Formula, Space group, Method, Mean atomic volume [A^3/atom], experiment
CaThSb₂, No. 166, r²SCAN+rVV10, 32.6, -
Ca₃Fe₃SbSi₂O₁₄, No. 150, HSE06, 12.7, -
MgBe₂Te₃, No. 9, r²SCAN, 26.0, -
Y₂ZrO₅, No. 36, r²SCAN, 15.7, -
Cu₂CdGeTeS₃, No. 8, HSE06, 22.1, -
FeCo6Al5, Cmmm, r²SCAN, 11.4, -
Nb₃S₅, No. 1, r²SCAN+rVV10, 18.1, -
PbSn7, P-43m, r²SCAN, 36.2, -
fergusonite lanthanum niobate, -, r²SCAN+U, 14.0, volume 13.85 Å³/atom (diffraction)
Cu2ZnSiS4, Pmn21, r²SCAN+rVV10, 17.7, "volume 18.26 Å³/atom (296 K, diffraction)"
Ca₇Ga₃N₂, No. 65, r²SCAN, 23.1, -
GdNb₂O₆, No. 2, r²SCAN+rVV10, 13.6, -